DFT results

Compound & Space group & Case & expt. & Functional & Remark & Result \\
\hline
InGa$_2$AlSb$_3$As & Cm, No. 8 & - & - & HSEsol & doubtful: the step to a band edge, which was taken from another method's bands, may not hold here & theoretical VBM–CBM gap 0.00 eV \\
WRuO4 & P-421m & (100) surface, 7.1 Å film & - & PBEsol & - & valence band maximum below the vacuum level 5.69 eV \\
SiC$_3$ & P-4m2, No. 115 & - & - & LDA & doubtful: the cell and its end members may not have kept one structure & mixing enthalpy (reference states: C and Si, both in space group Fd-3m) 408.8 meV/atom \\
face-centered cubic Ag & - & - & - & WC & doubtful & D(E) averaged from about 0.2 eV below to about 0.2 eV above E$_F$ 0.264 states/eV per atom \\
CsPbBr3 & I4/mcm & (100) surface, 16.2 Å film & CsPbBr3 (Pnma): ionisation energy 5.8 eV (film) & PBEsol & - & valence band maximum below the vacuum level 5.77 eV \\
Ga$_2$NP(11-20) surface & R3m, No. 160 & 7.1 Å thick & - & PBEsol & - & valence band maximum below the vacuum level 5.36 eV \\
Cd$_3$ZnS$_2$Se$_2$(010) surface & Cm, No. 8 & 4.2 Å thick & - & LDA & - & electron affinity χ 4.00 eV \\
PtInSn & Pmmn & (010) surface, 9.1 Å film & - & PBEsol & - & D(E) averaged from about 0.2 eV below to about 0.2 eV above E$_F$ 0.436 states/eV per atom \\
Bi$_2$InSbTe$_6$ & Cm, No. 8 & two-dimensional structure, 1 ML & - & LDA & - & theoretical VBM–CBM gap 0.50 eV \\
Cd$_2$SSe & R3m, No. 160 & - & - & PBE & - & ΔE$_f$ -0.64 eV/atom \\
Ti$_2$TaW$_3$(11-20) surface & P3m1, No. 156 & 9.0 Å thick & - & r2SCAN & - & specific surface energy 2.72 J m-2 \\
CuPt-ordered InAlP$_2$(11-20) surface & - & 8.0 Å thick & - & PBEsol & - & electron affinity χ 4.17 eV \\
KYF4 & R-3m & (11-20) surface, 6.0 Å film & - & LDA & - & valence band maximum below the vacuum level 8.68 eV \\
TiMoN$_2$ & P-6m2, No. 187 & - & - & PET-OMAD-S (machine-learned potential) & - & ΔE$_f$ -1.18 eV/atom \\
IrCo(001) surface & C2/m, No. 12 & 17.3 Å thick & - & PBEsol & - & D(E) averaged from about 0.2 eV below to about 0.2 eV above E$_F$ 1.451 states/eV per atom; spin polarisation of the electronic states near the Fermi level -15.22 %; highest spin magnetic moment among all atomic sites 1.511 Bohr magnetons \\
TaSnS4 & - & Y substituting for Ta in a sheet, 1 in 6 & - & r2SCAN & doubtful & substitution energy E$_{sub}$ -2.70 eV \\
HgSe & - & (110) surface slab, around 9 angstroms thick, outermost selenium swapped out for tellurium & - & HSE06 & - & electron affinity χ 4.04 eV \\
KH$_2$N(100) surface & P4$_2$/ncm, No. 138 & 9.9 Å thick & - & PBEsol & - & specific surface energy 0.11 J m-2 \\
MnVO4 & Pmn21 & (100) surface, 7.2 Å film & - & PBE & - & average nearest-neighbor distance ⟨d$_{NN}$⟩ 1.767 Å; film thickness (nucleus to nucleus) 8.233 Å; min. internuclear distance 1.597 Å \\
Tl3Cl2I & P-6m2 & - & - & PBE & - & theoretical minimum direct band gap 2.050 eV \\
wurtzite GaSb & P63mc & (11-20) surface, 10.8 Å film & GaSb (P63mc): band gap 0.84 eV (nanostructure, monochromated valence EELS onset) & HSE06 & - & theoretical VBM–CBM gap 1.36 eV \\
bcc Fe & Im-3m, No. 229 & - & longitudinal speed of sound 6 km/s (polycrystal, Armco iron, commercial purity), transverse speed of sound 3.236 km/s (bcc, polycrystal), Debye temperature 453 K (calorimetric, fit to whole heat capacity curve) & EAM (force field) & - & polycrystalline longitudinal sound velocity 5.892 km/s; transverse sound velocity v$_t$ of the polycrystalline aggregate 3.194 km/s; Debye temperature Θ$_D$ from the average sound velocity 466.5 K \\
3R-GaSe & - & two-dimensional structure, number of layers: 4 & - & PBE+D3(BJ) & - & average nearest-neighbor distance ⟨d$_{NN}$⟩ 2.467 Å; thickness d from the bottommost to the topmost atom 28.65 Å; mean interlayer distance 7.940 Å \\
HfSiO$_4$ & P2$_1$/c, No. 14 & - & HfSiO4 (I41/amd): volume 10.73 Å³/atom (diffraction) & PBE & - & volume per atom 10.3 A^3/atom \\
Al$_2$GaAs$_3$(010) surface & Imm2, No. 44 & 18.3 Å thick & - & SCAN & - & electron affinity χ 4.14 eV \\
orthorhombic WTe$_2$ & - & two-dimensional structure, number of layers: 2 & WTe2 (Pmn21): work function 4.9 eV ((001) face, laser ARPES) & LDA & - & E$_{vac}$ − E$_F$ 4.74 eV \\
TaNbO$_5$ & P-1, No. 2 & - & - & PBE & doubtful: it includes the strain energy of another functional's geometry & E$_{mix}$ (ref. Nb$_2$O$_5$ and Ta$_2$O$_5$, both C2/c) 1.602 meV/atom \\
NbZrTi2Si4 & Pm & Ge substituting for Si (site 1 of 4), 12.5% Ge & - & PBEsol & - & lattice constant a 5.084 Å; lattice parameter b 3.683 Å; length of lattice vector c 6.625 Å; ⟨d⟩ from the doped site to its 9 NNs 2.639 Å; relative change in volume per atom 0.922 % \\
MgHg2S2Se & P3m1 & (11-20) surface, 4.3 Å film & - & HSE06@PBE & - & valence band maximum below the vacuum level 6.62 eV \\
SnGeSi8C10 & Pm & - & - & GFN1-xTB (tight binding) & doubtful & electron effective mass m* 0.63 m₀ \\
TiIrSi$_2$(010) surface & P2$_1$/m, No. 11 & 6.0 Å thick & - & r2SCAN & - & E$_{vac}$ − E$_F$ 4.69 eV \\
LiFeO$_2$(001) surface & I4$_1$/amd, No. 141 & 8.1 Å thick & - & PBEsol & - & D(E) averaged from about 0.2 eV below to about 0.2 eV above E$_F$ 0.426 states/eV per atom; spin polarisation of the electronic states near the Fermi level -36.44 %; highest spin magnetic moment among all atomic sites 3.299 Bohr magnetons \\